{"formula": "PbZrO₄(001) surface", "sg": "I4₁/a", "case": "terminated by 2 O over PbZr", "xc": "DFT (r2SCAN)", "change in distance of the outermost O atoms from the slab midplane on relaxation [Å]": -0.02}
{"formula": "LiNbF₆(101̄4) surface", "sg": "R3̄", "case": "terminated by a half layer of F over a half layer of F and LiNbF₂, from the bulk band edges", "xc": "DFT (r2SCAN)", "EA [eV]": 4.7}
{"formula": "NiSnSe4", "sg": "C2/m", "xc": "hybrid DFT (HSE06)", "calculated energy band gap of an isolated layer [eV]": 0.68}
{"formula": "BaNd₂PtO₅(100) surface", "sg": "P4/mbm", "case": "terminated by Nd over 2 O, from the bulk band edges", "xc": "DFT (r2SCAN)", "remark": "4f levels left out", "EA [eV]": 0.6}
{"formula": "Ga5As3S3", "sg": "Pmm2", "case": "F on S's site, site 1b at 0 0.5 0.8", "xc": "DD-RSH-CAM", "(+1/-1) thermodynamic transition level above the valence band edge [eV]": 1.72, "(+1/-1) thermodynamic transition level below the conduction band edge [eV]": 0.26}
{"formula": "CoPt₅", "sg": "Cmmm", "xc": "DFT (r2SCAN)", "average volume per atom [Å³ per atom]": 15}
{"formula": "C₁₆H₁₀AgClN₂O₄(102̄) surface", "sg": "Pc", "case": "terminated by 2 O over AgHCl, from the bulk band edges", "xc": "r2SCAN+rVV10", "EA [eV]": 5.0}
{"formula": "PdCrO₂ delafossite", "xc": "r2SCAN+U", "calculated band gap [eV]": 0.0, "lab value": "band gap 0 eV (a metal, no gap)"}
{"formula": "Na₁₄Mg₂Te₉", "sg": "P3̄", "case": "hole trapped by its own lattice distortion", "xc": "r2SCAN+rVV10", "energy gain upon self-trapping [eV]": 0.22, "level position above the VBM [eV]": 0.79, "distortion energy E_dist [eV]": 0.57}
{"formula": "cubic Y₂O₃", "sg": "Ia3̄", "case": "complex formed by a germanium substitutional on yttrium and a hafnium substitutional on yttrium", "xc": "hybrid DFT (HSE06)", "remark": "shallow levels aren't counted", "maximum stable defect charge q [e]": 2, "lowest stable net charge [e]": -2}
{"formula": "BeP₂", "sg": "C2/c", "case": "interstitial hydrogen atom, in the growth that favours it most", "xc": "r2SCAN with HSE06 band edges", "defect formation energy at the valence band maximum (q = +1) [eV]": 1.23, "defect formation energy at the valence band maximum (q = -1) [eV]": 3.62}
{"formula": "RuGe₀.₆₂₅Si₀.₃₇₅", "sg": "P2₁3", "case": "disordered solid solution", "xc": "hybrid DFT (HSE06)", "calculated band gap [eV]": 0.6}
{"formula": "Zr3Co", "sg": "Cmcm", "case": "(010) surface, ending in Zr over 2 Zr", "xc": "DFT (r2SCAN)", "surface energy σ [J/m²]": 1.5}
{"formula": "HfNb₃O₆(213̄4) surface", "sg": "R3̄", "case": "terminated by HfNb₃O₆ over HfNb₃O₆, from the bulk band edges", "xc": "hybrid DFT (HSE06)", "EA [eV]": 2.5}
{"formula": "NaCuTiS3", "sg": "Pnma", "case": "Mn on Cu's site", "xc": "r2SCAN with HSE06 band edges", "remark": "further charges may be stable", "unpaired-spin count for q = +1": 5, "unpaired-spin count for q = 0": 4}
{"formula": "SrNb₈O₁₄", "sg": "Pbam", "case": "Nb_Sr + Sr_Nb antisite pair, charge: 0", "xc": "DFT (r2SCAN)", "remark": "ends as another defect, in which an exchanged atom lies far from the site that it was given", "swap energy ΔE_swap for two nearby atoms [eV]": 6.85}
{"formula": "InAsF₆", "sg": "R3̄", "case": "fluorine vacancy", "xc": "r2SCAN with HSE06 band edges", "remark": "further charges may be stable", "ZPL (e⁻ capture at q = 0) [eV]": 2.96, "structural relaxation energy after a defect of charge 0 captures an electron [eV]": 1.65, "mean phonon energy ħω for electron capture at q = 0 [meV]": 35, "classical electron capture barrier ΔE_b (initial charge 0) [eV]": 0.26, "free-to-bound emission peak (radiative electron capture, initial q = 0) [eV]": 1.31, "emission bandwidth at room temperature for electron capture by a center of charge 0 [eV]": 0.74}
{"formula": "MnSeO4·5H2O", "sg": "P-1", "case": "(011) surface, ending in O (out of OH) over half a plane of H, H (out of OH) and H", "xc": "r2SCAN+U+rVV10", "site-projected magnetic moment of the outermost Mn atoms [μ_B]": 4.25}
{"formula": "CuPtF₆", "sg": "P1̄", "xc": "DFT (r2SCAN)", "calculated band gap [eV]": 0.8}
{"formula": "BaMn₂Ge₂(001) surface", "sg": "I4/mmm", "case": "terminated by a half layer of Ba over Ge", "xc": "DFT (r2SCAN)", "direction-averaged surface stress (tensile positive) [N/m]": 0.6}
{"formula": "Mo₂N(011) surface", "sg": "Pmmn", "case": "terminated by Mo over MoN", "xc": "DFT (r2SCAN)", "WF [eV]": 4.3, "lab value": "Mo2N (phase not stated): work function 5.33 eV"}
{"formula": "V₃Co₂₀B₆(110) surface", "sg": "Fm3̄m", "case": "terminated by Co over 4 Co", "xc": "DFT (r2SCAN)", "WF [eV]": 4.6}
{"formula": "V₅P₃(101̄2) surface", "sg": "P6₃/mcm", "case": "terminated by P over V", "xc": "DFT (r2SCAN)", "direction-averaged surface stress (tensile positive) [N/m]": 1.6}
{"formula": "SrPd₂GaAl(101) surface", "sg": "P4/nmm", "case": "terminated by a half layer of Sr over PdGa", "xc": "DFT (r2SCAN)", "direction-averaged surface stress (tensile positive) [N/m]": 0.9}